## α-PbO2-type SnO2, under 8 GPa
PBE results
computed band gap: 1.44 eV
measured: SnO2 (Pbcn): band gap 3.74 eV (film, optical transmission)

## Ni20B6Sn3 (space group Fm-3m), +1.5% uniaxial strain along [111]
r2SCAN results
largest spin moment on one atom: 0.059 μB
energy relative to the unstrained cell: 1.662 meV/atom
uniaxial stress, positive in tension: 3.492 GPa

## delafossite CuAlO2 (space group R-3m), -2.4% biaxial strain in the (0001) plane
PBE results
lattice constant a: 2.813 Å
lattice constant c: 17.25 Å
density: 5.166 g/cm³
mean distance to the nearest neighbour: 1.891 Å
shortest distance from Al to its first shell of neighbours: 1.900 Å
longest distance from Al to its first shell of neighbours: 1.900 Å
measured: unstrained CuAlO2 (delafossite, R-3m): a = 2.858, c = 16.958 Å; unstrained CuAlO2 (rhombohedral, R-3m): density 5.104 g/cm³ (X-ray)

## MgI2, sheet
HSE06 results
computed smallest direct gap: 5.138 eV

## α-PbO2-type MgH2, biaxially strained by +2% in the (001) plane, cell otherwise fixed
PBE results
lowest optical phonon at the zone centre (negative if imaginary): 169.4 cm⁻¹
mean electronic relative permittivity: 3.999
long-wavelength refractive index (mean over directions): 2.000
measured: unstrained MgH2 (alpha, rutile type, P42/mnm): refractive index 1.95 (at 589.3 nm, in the basal plane, optical measurement)

## Sn2Ge2S7Se (space group P3m1), under 4 GPa
PBE+D3(BJ) results
change in volume: -8.755 %

## NiSi2 (space group Fm-3m), uniaxial strain ∥ [001]: -4.5%
GFN1-xTB (tight binding) results
volume: 15.0 Å³/atom
measured: unstrained NiSi2 (Fm-3m): volume 13.17 Å³/atom (diffraction)

## B1 InN, in the unit cell of ScN
MACE-MPA-0 (machine-learned potential) results
bulk modulus: 321 GPa
measured: InN (rock-salt, Fm-3m): bulk modulus 163 GPa (high-pressure phase, zero-pressure value, energy-dispersive XRD)

## CsAlSeTe (space group Fmmm), +3% uniaxial strain along [010]
PBE0@PBE results
computed smallest direct gap: 3.780 eV

## K4CdP2 (space group R-3m)
PBEsol results
lattice constant a: 5.627 Å
lattice constant c: 26.85 Å
density: 2.238 g/cm³
mean distance to the nearest neighbour: 2.890 Å
measured: a = 5.681 Å (single crystal, single-crystal X-ray diffraction)

## wurtzite AlN (space group P63mc)
PBEsol results
remark: without LO-TO splitting
top optical phonon: 712 cm-1
measured: AlN (F-43m): highest zone-centre phonon 646 cm⁻¹ (film, infrared spectroscopic ellipsometry)

## NbWTe3S, sheet
r2SCAN results
lattice constant a: 7.059 Å
lattice constant b: 12.26 Å
mean distance to the nearest neighbour: 2.596 Å
height between the outermost atoms: 3.907 Å

## kutnahorite (CaMnC2O6), in the unit cell of CaMgC2O6
mBJ results
largest spin moment on one atom: 4.571 μB

## fluorite-type PbF2, starting from the CaF2 prototype
PBEsol results
density: 7.939 g/cm³
mean distance to the nearest neighbour: 2.554 Å
lattice constant a: 5.898 Å
shortest distance from Pb to another atom: 2.554 Å
measured: density 7.79 g/cm³ (fluorite, single crystal, 300 K, X-ray density), a = 5.94 Å

## PbSrRu2O6 (space group Imm2)
PBE results
net moment: 0.37 μB/atom

## InAl2PAs2 (space group Imm2)
PBE results
hole mass (harmonic mean over directions): 0.193 m_e